Computed values

crystal & space group & system & experimental value & method & remark & result \\
\hline
Sc$_{3}$Mo & Immm & - & - & HSE06 & without LO-TO splitting & top zone-centre optical mode 262 cm-1 \\
rutile SnO$_{2}$ & - & +1.5% biaxial strain in the (100) plane & - & HSE06 & - & lowest zone-centre optic mode frequency (negative when imaginary) 139.1 cm-1 \\
Ca$_{2}$CdSeO$_{6}$ & R$\bar{3}$ & - & - & PET-OMat-S (machine-learned potential) & - & lowest zone-centre optic mode frequency (negative when imaginary) 120.3 cm-1 \\
Ca$_{2}$ZrFeO$_{6}$ & Fm$\bar{3}$m & - & - & r²SCAN+rVV10 & doubtful: the run may have ended in a false, metastable or unconverged electronic or spin state & magnetic moment 0.20 Bohr magnetons per atom \\
Au$_{2}$In$_{2}$Se$_{3}$S & Pm & - & - & PBEsol+D3(BJ) & doubtful: it relaxed to a cell whose proportions differ from the given one's by over 8% & calculated smallest direct gap 1.303 eV \\
A-type Y$_{2}$O$_{3}$ & - & - & - & rVV10 & - & lowest zone-centre optic mode frequency (negative when imaginary) 135.0 cm-1 \\
Al$_{4}$N$_{3}$P & P3m1 & - & - & MS1 & - & formation energy -1.05 eV per atom \\
tetradymite Bi$_{2}$Te$_{2}$S & - & +3.6% shear strain between [11-20] and [0001] & unstrained Bi2Te2S (R-3m): band gap 0.22 eV (polycrystal, from the Seebeck coefficient against temperature) & LDA & - & calculated smallest direct gap 0.231 eV \\
Al$_3$Cu$_3$NbTa & No. 99 & - & - & HSE06 & - & bulk modulus 142 GPa \\
NbMoSeTe$_{3}$ & P3m1 & +3% biaxial strain in the (0001) plane, other dimensions held & - & r²SCAN+rVV10 & - & near-E$_{F}$ spin polarization -63.41 %; max. atomic spin moment m$_{s}$ 0.625 μB; total energy per atom referenced to zero strain 21.72 meV atom⁻¹; average of the two in-plane principal stresses (tension taken as positive) 4.302 GPa \\
Pt$_{2}$Rh & P$\bar{3}$m1 & - & - & HSE12 & - & atomic volume 14.6 Å^3/atom \\
Ba2ZnF6 & P-3m1 & -0.75% uniaxial strain along [0001] & - & PBEsol & - & total energy per atom referenced to zero strain 0.207 meV atom⁻¹; σ$_{uniaxial}$ (tensile > 0) -0.624 GPa \\
Mg$_{2}$ScZrAu$_{2}$Cu$_{2}$ & P$\bar{4}$m2 & - & - & r2SCAN & - & DOS within ~0.2 eV of E$_{F}$ 0.546 states/eV per atom \\
Ti$_{2}$AlAg & P4/mmm & - & - & PBEsol & - & bulk modulus 125 GPa \\
Pt$_{5}$Ag$_{3}$ & R$\bar{3}$m & - & - & PET-MAD-S 1.6 (machine-learned potential) & - & arithmetic mean of the Voigt and Reuss shear moduli 55.46 GPa; E$_{Hill}$ 150.9 GPa; elastic constant C$_{11}$ 313.4 GPa; elastic constant C$_{12}$ 148.3 GPa; elastic constant C$_{13}$ 119.9 GPa; elastic constant C$_{33}$ 244.8 GPa \\
Cd$_{3}$HgZn$_{3}$Se$_{7}$ & R3m & - & - & Stillinger-Weber (force field) & - & elastic constant C$_{44}$ 23.02 GPa; Poisson's ratio ν$_{H}$ in the Hill approximation 0.294; polycrystalline longitudinal elastic wave velocity v$_{l}$ 4.014 km/s; polycrystalline transverse sound velocity 2.166 km/s; Debye temperature from elastic constants 244.6 K \\
VFe3 & Pm-3m & - & - & LDA & - & atomic volume 10.4 Å^3/atom \\
TiNi$_{2}$Ga & P4/mmm & - & - & PBEsol & - & bulk modulus 171 GPa \\
Ti$_{4}$Fe & I4/m & at 3 GPa & - & PET-OMat-S (machine-learned potential) & - & lowest zone-centre optic mode frequency (negative when imaginary) 69.33 cm-1 \\
Cs$_{2}$TeF$_{4}$Br$_{2}$ & I4/mmm & - & - & HSE06 & - & atomic volume 32.6 Å^3/atom \\
Ga$_{3}$AlBP$_{5}$ & R3m & -2.25% uniaxial strain along [11-20] & - & r²SCANh & - & atomic volume 18.3 Å^3/atom \\
Ba$_{2}$MgO$_{3}$ & P$\bar{3}$m1 & - & - & r2SCAN & - & atomic volume 16.9 Å^3/atom \\
MgZrAg & P4/nmm & - & - & r2SCAN & - & atomic volume 20.4 Å^3/atom \\
Hf$_{2}$Ge & I4/mcm & +3% shear strain between [001] and [110] & unstrained Hf2Ge (I4/mcm): band gap 0 eV (metallic, no gap) & r2SCAN & - & calculated band-gap energy 0.00 eV \\
spinel CdIn2O4 & Fd-3m & +1% biaxial strain in the (110) plane & unstrained CdIn2O4 (Fd-3m): volume 13.75 Å³/atom (diffraction) & PET-OMat-S (machine-learned potential) & - & atomic volume 14.7 Å^3/atom \\
AlB2-type ZrB$_{2}$ & - & +4.5% shear strain between [11-20] and [1-100] & - & HSE12+SOC & - & DOS within ~0.2 eV of E$_{F}$ 0.077 states/eV per atom; total energy per atom referenced to zero strain 18.42 meV atom⁻¹; tangential stress 12.95 GPa \\
tetragonal Cu$_{2}$CdGeSe$_{4}$ & - & -1.2% biaxial strain in the (001) plane & Cu2CdGeSe4 (I-42m): optical gap 1.2 eV (taken as a direct gap, at 300 K, from a Tauc plot of absorption, on a single crystal) & HSE06 & - & calculated smallest direct gap 0.979 eV; total energy per atom referenced to zero strain 1.672 meV atom⁻¹; average of the two in-plane principal stresses (tension taken as positive) -0.924 GPa \\
InSc3N2As2 & P3m1 & - & - & PBEsol & without LO-TO splitting & top zone-centre optical mode 559 cm-1 \\
Zr$_{4}$Rh$_{4}$BiSb$_{3}$ & P$\bar{4}$3m & - & - & PBEsol & - & harmonic average of the effective mass of holes over crystal directions 0.423 m0; arithmetic mean of the Voigt and Reuss shear moduli 65.69 GPa; E$_{Hill}$ 171.7 GPa; largest normal-mode wavenumber at the simulation cell's Brillouin-zone center 223.8 cm-1; E$_{mix}$ (ref. ZrRhSb and ZrRhBi, both F$\bar{4}$3m) 1.668 meV atom⁻¹; Poisson's ratio ν$_{H}$ in the Hill approximation 0.307 \\
MoSi2-type Au2Al & I4/mmm & - & - & HSE12 & - & DOS within ~0.2 eV of E$_{F}$ 0.199 states/eV per atom; avg. Fermi velocity v$_{F}$ 13.56 10⁵ m/s \\
MgZnPb$_{2}$Br$_{8}$ & C2/m & - & - & r²SCAN+D3(BJ) & - & atomic volume 30.6 Å^3/atom \\
Rb$_{2}$LiBi & Cmcm & - & - & r²SCAN+SOC & - & calculated band-gap energy 0.45 eV \\